Calculated properties

| formula | space group | case | theory | result | measured |
|---|---|---|---|---|---|
| K2S | No. 38 | - | r2SCAN+rVV10 | volume 30 Å³ per atom | K2S (Fm-3m): volume 33.65 Å³/atom (diffraction) |
| Sr2CaMoO6 | No. 14 | (112) surface plane | r2SCAN+rVV10 | surface energy 1.2 J/m² | - |
| Ba3Ir2O9 | No. 194 | - | r2SCAN | shear modulus 31 GPa; Young's modulus 82 GPa | - |
| CaAlRhO4 | Pnma | (111) surface | r2SCAN | work function 4.9 eV | - |
| Na3VO4 | Pnma | - | r2SCAN | density 2.58 g/cm³; energy above competing phases -79 meV/atom; cohesive energy 4.75 eV/atom | Na3VO4 (cubic): density 2.722 g/cm³ |
| Ti3Ir2Au2 | No. 139 | - | r2SCAN | formation energy -0.7 eV per atom | - |
| Ba4SnO6 | No. 167 | - | r2SCAN | formation energy -2.6 eV per atom | - |
| MgCdZn2Be4Te8 | No. 1 | - | r2SCAN | energy above competing phases 27 meV/atom | - |
| Ca7Mg16BeF48 | No. 6 | - | r2SCAN0 | theoretical band gap 9.8 eV | - |
| Sr3Sc2O5Te | No. 123 | - | r2SCAN+rVV10 | volume 17 Å³ per atom | - |
| Rb3Zr2I7 | No. 10 | - | HSE06 | theoretical band gap 0.9 eV | - |
| HfNiSb | P63/mmc | no spin | r2SCAN | density 10.97 g/cm³; cohesive energy 5.09 eV/atom; states at Fermi level 0.202 per eV per atom | - |